{"formula": "Al₃In₅N₄P₄", "sg": "P3m1", "case": "+1% biaxial strain in the (0001) plane", "xc": "PBE", "volume per atom [Å³/atom]": 19.1}
{"formula": "CoHf₂Pt₃Si₄", "sg": "C222", "xc": "PET-OMat-S (machine-learned potential)", "volume per atom [Å³/atom]": 15.3}
{"formula": "GeSi₅W₃", "sg": "Fmm2", "case": "+3% biaxial strain in the (001) plane", "xc": "PET-MAD-S 1.6 (machine-learned potential)", "volume per atom [Å³/atom]": 14.3}
{"formula": "NbCo4Ni3Si4", "sg": "Pm", "xc": "PBE", "volume per atom [Å³/atom]": 11.6}
{"formula": "CdPbSSe", "sg": "R3m", "case": "+2% biaxial strain in the (10-10) plane", "xc": "PET-OMAD-S (machine-learned potential)", "volume per atom [Å³/atom]": 24.3}
{"formula": "O₇TaY₃", "sg": "Cmcm", "case": "+2% biaxial strain in the (001) plane", "expt.": "unstrained O7TaY3 (C2221): volume = 13.17 Å³/atom (diffraction)", "xc": "PBE", "volume per atom [Å³/atom]": 13.8}
{"formula": "GeSe₂", "sg": "P4₂/mnm", "xc": "MACE-MPA-0 (machine-learned potential)", "remark": "doubtful: it relaxed to a cell whose proportions differ from the given one's by over 8%", "volume per atom [Å³/atom]": 24.4}
{"formula": "cubic O₃SrTi", "sg": "Pm3̄m", "case": "at 10 GPa", "expt.": "O3SrTi (Pm-3m) at ambient pressure: volume = 11.91 Å³/atom (diffraction)", "xc": "rev-vdW-DF2", "volume per atom [Å³/atom]": 11.5}
{"formula": "MoO₃Pb", "sg": "Pm3̄m", "case": "at 20 GPa", "xc": "r²SCAN", "volume per atom [Å³/atom]": 11.8}
{"formula": "C₇Si₆Sn", "sg": "R3m", "case": "-1.5% uniaxial strain along [11-20]", "xc": "PET-MAD-S 1.6 (machine-learned potential)", "volume per atom [Å³/atom]": 11.0}
{"formula": "Al₂LuS₆Sc", "sg": "P2₁/c", "xc": "SevenNet-0 (machine-learned potential)", "volume per atom [Å³/atom]": 20.2}
{"formula": "In₃SSe₂", "sg": "Cm", "case": "+2% biaxial strain in the (100) plane", "xc": "PET-OMAD-S+D3(BJ) (machine-learned potential)", "volume per atom [Å³/atom]": 27.1}
{"formula": "Al₃Ir", "sg": "Pm3̄m", "xc": "r2SCAN+rVV10", "volume per atom [Å³/atom]": 14.1}
{"formula": "Ti2Ni2GaP", "sg": "R3m", "xc": "PBE", "volume per atom [Å³/atom]": 14.6}
{"formula": "ordered Cd₀.₂₅Zn₀.₇₅O", "sg": "P3m1", "xc": "PBEsol", "volume per atom [Å³/atom]": 12.7}
{"formula": "ordered Mg₀.₅Hg₀.₅I₂", "sg": "P4̄m2", "case": "-1.5% biaxial strain in the (001) plane", "xc": "optB88-vdW", "volume per atom [Å³/atom]": 40.1}
{"formula": "La2YLuO6", "sg": "Pm", "xc": "MACE-MPA-0 (machine-learned potential)", "volume per atom [Å³/atom]": 14.9}
{"formula": "O₄TaTi", "sg": "P4̄m2", "xc": "PET-OMat-S (machine-learned potential)", "volume per atom [Å³/atom]": 10.4}
{"formula": "MoN₃Ti₂", "sg": "I4/mmm", "xc": "PBEsol", "volume per atom [Å³/atom]": 9.5}
{"formula": "SSe₂TeW₂", "sg": "P3m1", "case": "P3m1 order with 17% unlike pairs", "xc": "rev-vdW-DF2", "volume per atom [Å³/atom]": 21.0}
{"formula": "S₈SnTiZr₂", "sg": "C2/m", "case": "+1.6% biaxial strain in the (100) plane", "xc": "PBE", "volume per atom [Å³/atom]": 23.8}
{"formula": "Cd₄MgSe₂Te₄Zn", "sg": "P3m1", "xc": "PBEsol", "volume per atom [Å³/atom]": 30.5}
{"formula": "AlB₂N₃", "sg": "P6₃/mmc", "case": "at 3 GPa", "xc": "SevenNet-l3i5+D3(BJ) (machine-learned potential)", "volume per atom [Å³/atom]": 10.0}
{"formula": "CaMgF4", "sg": "Cmmm", "case": "+2.4% uniaxial strain along [100]", "xc": "PBE", "volume per atom [Å³/atom]": 14.0}